First-principles data

When GaAlO3 (alloy, R-3c) is measured, the band gap is 6.45 eV (film, XPS energy-loss onset). With GW (G0W0 from PBE), we obtain for GaAlO3 (space group R3c) a calculated smallest direct gap of 6.245 eV.
With SevenNet-l3i5 (machine-learned potential), we obtain for LuBiGa2O6 (space group P-3m1) an arithmetic mean of the Voigt and Reuss shear moduli of 59.01 GPa, an aggregate Young's modulus Y (VRH) of 157.8 GPa, an elastic stiffness coefficient c11 of 218.1 GPa, an elastic stiffness coefficient c12 of 120.0 GPa, an elastic stiffness coefficient c13 of 140.3 GPa and an elastic stiffness coefficient c33 of 221.5 GPa.
In experiments on NaCl (Fm-3m), the highest zone-centre phonon is 164 cm⁻¹ (film, far-infrared transmission). With PET-OMat-S (machine-learned potential), we obtain for NaCl (space group P6_3/mmc) (remark: without LO-TO splitting) an ω_max(Γ) of 180 1/cm.
Calculations on Ba2Au3Sb3O8 (space group R32) with PBE+rVV10L yield a DOS within ~0.4 eV of EF of 0.379 states/eV per atom.
With DFT-PBE, we obtain for A15 Mo3Ge (space group Pm-3n) a DOS within ~0.2 eV of EF of 0.540 states/eV per atom.
With DFT-PBE, we obtain for Al6PAs2Sb3 (space group P3m1) (remark: doubtful: it includes the strain energy of another functional's geometry) a heat of formation of -0.29 eV atom⁻¹.
With PBEsol0, we obtain for In3Ga3PAs5 (space group Pmm2) a calculated smallest direct gap of 1.514 eV.
With SevenNet-0 (machine-learned potential), we obtain for YVCoCu (space group Amm2) a wavenumber of the lowest-lying optical phonon at the Brillouin zone centre (negative if imaginary) of 78.45 1/cm.
Calculations on Cd3WS6 (space group Fm-3m) with PET-OMAD-S (machine-learned potential) yield a wavenumber of the lowest-lying optical phonon at the Brillouin zone centre (negative if imaginary) of -195.6 1/cm.
With DFT-PBE, we obtain for SnGeSi2O8 (space group Pmmm) (shear strain of +0.75% between the [100] and [001] directions) a mean nearest-neighbor separation of 1.845 Å, a shortest Si–neighbor distance in the first coordination shell of 1.759 Å and a longest Si–X distance (X = first-shell neighbor) of 1.970 Å.
Calculations on MgCd2Se3 (space group Immm) with DFT-PBEsol yield a cell volume per atom of 21.8 Å³/atom.
With DFT-PBEsol, we obtain for Ti2PbCN2 (space group P3m1) (constrained to the Ti2NiCN2 lattice) (remark: doubtful) a DOS within ~0.2 eV of EF of 0.148 states/eV per atom.
Calculations on MnSO4 (space group Cmcm) (no spin) with WC (remark: doubtful: it includes the strain energy of another functional's geometry) yield an energy relative to the FM-initialized state of 2130 meV per Mn atom.
With DFT-PBE, we obtain for AlAg3 (space group Pm-3m) a DOS within ~0.2 eV of EF of 0.304 states/eV per atom and a mean Fermi velocity ⟨vF⟩ of 11.76 10⁵ m/s.
Calculations on orthorhombic PtSi ((010) in-plane biaxial strain of -0.75%) with DFT-PBEsol yield a DOS within ~0.2 eV of EF of 0.224 states/eV per atom, a total energy per atom referenced to zero strain of 1.128 meV per atom and an average in-plane normal stress (+ tensile, − compressive) of -1.778 GPa.
Calculations on KCuH2O2 (space group C2) (P = 10 GPa) with PBE+D3(BJ) yield an average electron effective mass of 0.72 m0.
Calculations on Li7NbO6 (space group R3) with DFT-r2SCAN (remark: doubtful: it includes the strain energy of another functional's geometry) yield a heat of formation of -2.29 eV atom⁻¹.
Calculations on CoAgCu2 (space group C2/m) with DFT-PBE yield a heat of formation of 0.25 eV atom⁻¹.
With vdW-DF-C09, we obtain for MgGeN2 (space group R-3m) ((0001) in-plane biaxial strain of -1%) a cell volume per atom of 9.6 Å³/atom.
With EAM (force field), we obtain for Pt2NiCu9 (space group P4/mmm) a cell volume per atom of 11.7 Å³/atom.
With optB88-vdW, we obtain for Sn8SSe3Te4 (space group C2/m) a cell volume per atom of 31.2 Å³/atom.
Experiment gives Ba2ZrTiO6 (alloy, Pm-3m) a band gap of 3.3 eV (diffuse reflectance). With DFT-PBEsol, we obtain for Ba2ZrTiO6 (space group P4/mmm) a calculated electronic band gap of 1.86 eV.
With MS2, we obtain for TiPtSe4 (space group P-3m1) a calculated electronic band gap of 0.00 eV.
With PET-OMAD-S (machine-learned potential), we obtain for TiTaSiGe (space group Cm) (shear strain of +1.8% between the [001] and [010] directions) a total energy per atom referenced to zero strain of 0.826 meV per atom and a shear stress of 0.930 GPa.
With DFT-PBEsol, we obtain for Sc2AlN3 (space group P-3m1) a cell volume per atom of 12.2 Å³/atom.
With optB86b-vdW, we obtain for CsBa2PI2 (space group P-6m2) (shear strain of +3.38% between the [0001] and [11-20] directions) a calculated smallest direct gap of 1.282 eV.
Calculations on Sc2TaNbO8 (space group I-4) with DFT-r2SCAN yield an average electron effective mass of 2.36 m0.
With DFT-PBEsol, we obtain for Ni4Cd3Ge3 (space group P2/m) (P = 5 GPa) a DOS within ~0.2 eV of EF of 0.337 states/eV per atom.
Calculations on SbNbS4 (space group P-6m2) (+2% biaxial strain in the (0001) plane) with PBE+D3(BJ) yield a DOS within ~0.2 eV of EF of 0.708 states/eV per atom.
Experiment gives DyAuGe (P63mc) a volume of 20.46 Å³/atom (diffraction). Calculations on DyAuGe (space group P6_3mc) with MACE-MPA-0 (machine-learned potential) yield a cell volume per atom of 21.1 Å³/atom.
Calculations on ScInGa2O6 (space group Cm) ((001) in-plane biaxial strain of +3%) with DFT-PBEsol yield a total energy per atom referenced to zero strain of 15.82 meV per atom and an average in-plane normal stress (+ tensile, − compressive) of 7.345 GPa.
Calculations on KSnAsCl2 (space group P-6m2) with PET-OMat-S (machine-learned potential) (remark: without LO-TO splitting) yield an ω_max(Γ) of 211 1/cm.